DFT-PBEsol gives rhombohedral BSiPN$_{4}$ (R3, No. 146) (remark: without LO-TO splitting) a top zone-centre optical mode of 1372 cm-1. DFT-r2SCAN gives orthorhombic ordered AlP$_{0.4}$As$_{0.6}$ (Imm2, No. 44) a cell volume per atom of 22 Å3/atom. DFT-r2SCAN predicts that trigonal PtNiCuAl$_{3}$ (P3m1, No. 156) (uniaxial strain ε = -1.2% along [1$\bar{1}$00]) has a dimensionless electron–phonon coupling λ$_{el}$-ph of 0.330 and an electronic MFP λ$_{e}$ (T = 300 K) of 16.23 nm. LAK predicts that PbSi5C4Ge2 (P3m1) has a density of states within about 0.4 eV of the Fermi energy of 0.133 states/eV per atom. HISS gives MgZrIrCu (F-43m) a min. optical phonon freq. at Γ (imag. as negative) of 112.3 cm-1. DFT-r2SCAN gives orthorhombic MgZnSeS (Pna2$_{1}$, No. 33) a calculated density of 3.661 g cm⁻³, a nearest-neighbor distance averaged over all atoms of 2.396 Å, a cell parameter a of 6.984 Å, a b-axis length of 8.024 Å, a lattice parameter c of 6.499 Å and a mean bond length at the S site for 4-fold coordination of 2.395 Å. DFT-PBEsol gives tetragonal ordered Mg$_{0.5}$Cd$_{0.5}$S (P$\bar{4}$m2, No. 115) a cell volume per atom of 24 Å3/atom. DFT-PBEsol gives tetragonal YPd$_{4}$CuGa$_{2}$ (P4/mmm, No. 123) a heat of formation of -0.6 eV atom⁻¹. MACE-MPA-0 (machine-learned potential) gives monoclinic Ag$_{2}$In$_{4}$Ni$_{2}$Bi$_{3}$Sb (C2, No. 5) a heat of formation of 0.1 eV atom⁻¹. r²SCAN+D3(BJ) predicts that triclinic CuC$_{2}$NH$_{2}$I (P$\bar{1}$, No. 2) (remark: doubtful) has a hole effective mass m$_{h}$* harmonically averaged over directions of 1.017 m_0. DFT (LDA) gives trigonal ordered In$_{0.5}$Ga$_{0.5}$P (P3m1, No. 156) (1 GPa) a cell volume per atom of 22 Å3/atom. r²SCAN+D3(BJ) predicts that hexagonal NaBeAs (P6$_{3}$/mmc, No. 194) has a cell volume per atom of 18 Å3/atom. When it is measured, the volume is 18.85 Å³/atom (diffraction). r²SCAN+rVV10 gives hexagonal TiIrGe (P$\bar{6}$m2, No. 187) a heat of formation of -0.8 eV atom⁻¹. DFT-r2SCAN predicts that rhombohedral InAl$_{4}$N$_{3}$As$_{2}$ (R3m, No. 160) (lattice fixed to that of InGa$_{4}$N$_{3}$As$_{2}$) has a nearest-neighbor distance averaged over all atoms of 2.035 Å and a d$_{avg}$ (Al site to first-shell neighbours) of 2.052 Å. r²SCAN-L predicts that hexagonal Zr$_{4}$N$_{2}$SbS (P$\bar{6}$m2, No. 187) has a calculated energy band gap of 0.0 eV. DFT-HSE06 gives rhombohedral Na$_{2}$Li$_{2}$CaP$_{2}$ (R$\bar{3}$m, No. 166) a CBM effective mass of 0.43 m_0.